DFT-PBE predicts that the (100) surface of CuInSe2 in Pmn21 (6.2 Å film) has a calculated smallest direct gap of 0.631 eV. Experiment gives bulk CuInSe2 (chalcopyrite, I-42d) a band gap of 0.98 eV. LDA+SOC gives a freestanding sheet of I2 S1 Se1 Ta1 an ionization potential of 5.1 eV. DFT-r2SCAN predicts that F$_{\mathrm{O}}$ in a sheet of Tl$_{2}$O (dithallium oxide) (1 in 12) (remark: doubtful) has a net spin moment of the cell of 0.482 μB and a largest spin moment on one atom of 0.003 μB. HSEsol predicts that a (010)-oriented N2 Sc1 Y1 surface in C2/m (6.6 Å film) has a calculated band gap of 1.9 eV. DFT-PBE gives ordered Hf$_{0.5}$Ti$_{0.5}$O$_{2}$ in P2/c a calculated band gap of 3.2 eV. Measurements on Hf0.5Ti0.5O2 (orthorhombic, Pbcn) find an optical gap of 3.42 eV (film, annealed, indirect allowed transition, XPS Hf:Ti 0.38:0.62, optical absorption). PBEsol+D3(BJ) gives a freestanding sheet of Bi4 Sb2 Te9 an electron affinity of 4.5 eV. MACE-MPA-0 (machine-learned potential) predicts that B2 ZrRu in Pm-3m has a volume of 18 Å³/atom. As measured, it has a volume of 17.16 Å³/atom (diffraction). r2SCAN+rVV10 gives the (001) surface of TaAg in P4/nmm (18.1 Å film) a work function of 4.8 eV. PBEsol+D3(BJ) gives paraguanajuatite (dibismuth triselenide) a formation energy of -0.4 eV/atom. Experiment gives Bi2Se3 (R-3m) a formation enthalpy of -139.6 kJ/mol (powder, 298 K, EMF of concentration cells). DFT-HSE06 gives Ge1 O6 Si2 in C222 (remark: doubtful: it includes the strain energy of another functional's geometry) an energy of mixing from SiO2 and GeO2 in the P6222 structure of 3.143 meV/atom. DFT-PBEsol predicts that a (010)-oriented ordered Hf$_{0.5}$Ti$_{1.5}$N surface in Amm2 (10.4 Å film) has a mean distance to the nearest neighbour of 2.064 Å, a distance between the film's outermost nuclei of 9.462 Å and a shortest distance between two atoms of 1.994 Å. DFT-PBEsol gives V$_{\mathrm{N}}^{0}$ (next to 4 Al) in Al2 N3 Sc1 in P6$_{3}$mc (48-atom cell, from the pure elements) a formation energy of 5.3 eV. PBE+D2 gives a freestanding sheet of Mo1 Nb1 S4 in Pmma (2 layers) a calculated band gap of 0.0 eV. DFT-PBE predicts that Be$_{\mathrm{P}}^{0}$ in As1 Be1 K4 P1 in R3m (28-atom cell) has a calculated gap between filled and empty levels of 0.356 eV. DFT-PBE predicts that a (110)-oriented rock salt caesium chloride surface (12.5 Å film) has a mean distance to the nearest neighbour of 3.439 Å, a distance between the film's outermost nuclei of 9.781 Å and a shortest distance between two atoms of 3.414 Å. PBE+D3(BJ) gives Al2 Ga1 In3 S2 Se4 in Cm a formation energy of -0.6 eV/atom. revPBE predicts that a (10$\bar{1}$0)-oriented 2H-gallium(III) antimonide surface (7.6 Å film) has an electron affinity of 3.7 eV. When GaSb (F-43m) is measured, the electron affinity is 4.06 eV (approximate value). HSE06@PBE gives ordered Sn$_{0.5}$Si$_{0.5}$O$_{2}$ in P2$_{1}$/c a calculated smallest direct gap of 3.983 eV. DFT-PBEsol predicts that a thin film exposing the (110) face of Nb1 Pd1 Y1 (about 9 Å thick, with Ni for the outermost Pd) has a mean distance to the nearest neighbour of 2.668 Å, a height between the outermost atoms of 7.333 Å and a distance from a replaced site to the nearest atom of the rest of the film of 2.486 Å. DFT-PBE gives rock salt gallium monoarsenide in Fm$\bar{3}$m a volume of 20 Å³/atom. As measured, GaAs (F-43m) has a volume of 22.59 Å³/atom (diffraction). DFT (LDA) gives Ge$_{\mathrm{P}}$ in a sheet of P (elemental phosphorus) (1 in 32) an electron affinity of 5.5 eV. DFT-PBE predicts that the (100) surface of Ni2GeSi in Pmn21 (8.5 Å film) has a density of states within about 0.2 eV of the Fermi level of 0.472 states/eV per atom. DFT-PBEsol gives the (100) surface of Cd2ZnS3 in C2 (18.0 Å film) an ionization potential of 6.0 eV. DFT-r2SCAN predicts that a (010)-oriented Mo1 N2 Ti3 surface in Imm2 (6.2 Å film) has a mean distance to the nearest neighbour of 2.014 Å, a distance between the film's outermost nuclei of 4.401 Å and a shortest distance between two atoms of 1.944 Å.